Calculated properties

compound, space group, system, method, remark, result, measured
Ta₂Co₂AlGe, "P-4m2, no. 115", -, r²SCAN, the magnetic order is undecided, total magnetic moment per atom 0.11 Bohr magnetons per atom, -
Lu₂Ge₂O₇, "C2/m, no. 12", NSP calculation, r²SCAN, -, theoretical density 6.76 g/cm³; cohesive energy of the solid 6.11 eV per atom, -
KTaSe₃, "Pnma, no. 62", -, a fit to the RPA's screening (on r²SCAN's bands), -, range-separation parameter 1.18 Å⁻¹, -
Y₅SiTe₄, "I4/m, no. 87", -, r²SCAN+rVV10, -, theoretical density 5.78 g/cm³; decomposition energy ΔEd (compound minus competing phases) 17 meV atom⁻¹; cohesive energy of the solid 5.16 eV per atom; DOS(EF) 0.48 per eV per atom, -
ZB GaAs, -, hydrogen interstitial (Hᵢ), "r²SCAN, against HSE06's band edges", -, position of the defect's donor level below E_CBM 0.52 eV; depth of the defect's deepest level from the nearer band edge 0.52 eV; acceptor CTL w.r.t. VBM 0.83 eV; H⁺ interstitial formation energy at the valence band edge 1.49 eV, -
BaCaNi₃Ge₂(1 0 0) slab, "Pmma, no. 51", NSP calculation, r²SCAN, -, specific surface energy 1.05 J/m², -
Mo₂O₃, "Pbcn, no. 60", -, r²SCAN, -, theoretical density 7.69 g/cm³; decomposition energy ΔEd (compound minus competing phases) 115 meV atom⁻¹; cohesive energy of the solid 5.74 eV per atom, -
FePd, P2/m, -, r²SCAN, -, total magnetic moment per atom 1.71 Bohr magnetons per atom, "Fe0.5Pd0.5 (alloy, Fm-3m): saturation moment per atom 1.586 μB"
Sc₂₃MoTeSe₂₃S₂₄, "P1, no. 1", -, r²SCAN, -, theoretical density 4.11 g/cm³; decomposition energy ΔEd (compound minus competing phases) 100 meV atom⁻¹; cohesive energy of the solid 4.82 eV per atom, -
(NO₂)IrF₆(0 1 0) slab, "Cmmm, no. 65", -, RPBE, -, adsorption energy of atomic hydrogen at the GGA-RPBE level -0.68 eV, -
Fe3Ni, Cmmm, -, r²SCAN, -, V/N 11.5 A^3/atom, -
TaPt₃(0 1 1) slab, "Pmmn, no. 59", -, r²SCAN, -, specific surface energy 2.09 J/m², -